First-principles data

Y6AuSe5 (space group C2/m); HSE06 hybrid DFT (remark: doubtful: it includes the strain energy of another functional's geometry); enthalpy of formation: -1.83 eV per atom
CaYPt2 (space group Fm-3m), Al(Pt), 1 out of 16; DFT-LDA (remark: doubtful: it includes the strain energy of another functional's geometry); ΔE_sub: 1.85 eV
CuGePSe (space group R3m), As(Se), 1 out of 13; r2SCAN+SOC; near-Fermi-level density of states (DOS, window half-width ≈ 0.4 eV): 0.195 states/eV per atom
ScPt12Sn3 (space group P4/mmm), Sc(Sn)× (site 1 of 2), 32-atom host supercell, chemical potentials taken from the elemental phases; r2SCAN+D3(BJ)-ATM; defect formation energy: -2.89 eV
MgPb2SSe2 (space group P3m1), (11-20) face, 8.2 Å slab; r2SCAN meta-GGA; surface energy: 0.28 J/m2
KMnCl3 (space group P4/mbm), (100) surface, 3.4 Å film; HSE06 hybrid DFT (remark: not the ground state); max. atomic spin moment m_s: 4.571 μB
MnPt12In3 (space group P4/mmm), Mg substituting for In (site 1 of 2), 1 in 6; PET-OMat-S (machine-learned potential); ΔE_sub: -0.87 eV
Y3Zn4Ga4 (space group C2/m), O(i)×, supercell size: 33 atoms; GGA-PBEsol; near-Fermi-level density of states (DOS, window half-width ≈ 0.4 eV): 0.259 states/eV per atom
AgCNS (space group C2/c); GGA-PBEsol; length of lattice vector a: 9.181 Å; lattice parameter b: 7.818 Å; c-axis lattice parameter: 7.799 Å [experiment: a = 8.792, b = 7.998, c = 8.207 Å (293 K, X-ray diffraction, on the paper's own axes)]
AlSn5Ge8Te14 (space group Cm), intermediate pair; GGA-PBEsol (remark: doubtful); pair interaction energy E_int (negative values indicate attraction): -0.176 eV
LiBaBi (space group P63/mmc); GGA-PBEsol; length of lattice vector a: 4.974 Å; c-axis lattice parameter: 9.011 Å [experiment: a = 4.992 Å (single crystal, 200 K, single-crystal X-ray diffraction)]
Hf2Ni3CuAl2 (space group P3m1), (11-20) face, 6.1 Å slab; GGA-PBEsol; near-Fermi-level density of states (DOS, window half-width ≈ 0.2 eV): 0.853 states/eV per atom
HfNb2Sn (space group P21/m); PET-OMAD-S (machine-learned potential) (remark: doubtful; without LO-TO splitting); highest Γ-point phonon frequency: 237 1/cm
CoCrO4 (space group Cmcm), (110) surface, 4.5 Å film; HSE06 hybrid DFT; max. atomic spin moment m_s: 2.692 μB
W3Mo4 (space group C2/m); EAM (force field); bulk elastic modulus: 293 GPa
lanthanum diselenide (LaSe2) (space group C2/m), S(Se) (next to 4 La and 1 Se), 1 out of 16; PET-OMat-S (machine-learned potential); ΔE_sub: -0.23 eV
VTe2H (space group R3m), Nb(V), 1 out of 13; r2SCAN+D3(BJ); length of lattice vector a: 3.449 Å; c-axis lattice parameter: 21.77 Å; mean dopant–neighbour distance over the 3 closest atoms: 2.030 Å; relative change in mean atomic volume: 0.827 %
Ge2Bi2Te5 (space group P1), Va(Te)× (site 6 of 10), 36-atom host supercell, chemical potentials taken from the elemental phases; LAK (remark: doubtful: it includes the strain energy of another functional's geometry); defect formation energy: 0.64 eV
TiSnPtSe6 (space group P312); vdW-DF2; maximum zone-centre vibrational frequency of the computational cell: 196.9 1/cm
WMo2SnS8 (space group P-6m2), Va(S)× (site 3 of 4), supercell size: 48 atoms; rVV10; near-Fermi-level density of states (DOS, window half-width ≈ 0.4 eV): 0.159 states/eV per atom
Sc2AuGa3 (space group P3m1), (11-20) surface, 6.5 Å film; r2SCAN+SOC (remark: doubtful: it includes the strain energy of another functional's geometry); surface energy: 1.48 J/m2
SrCaRuH6 (space group F-43m); SevenNet-0 (machine-learned potential); bulk elastic modulus: 56 GPa
SnGeS2Se2 (space group P21/m), Ga substituting for Sn, 1 in 4; rVV10; ΔE_sub: 0.31 eV
Cs2KIrO6 (space group Fm-3m), F(O), 1 out of 24; GGA-PBEsol (remark: doubtful); ΔE_sub: -2.89 eV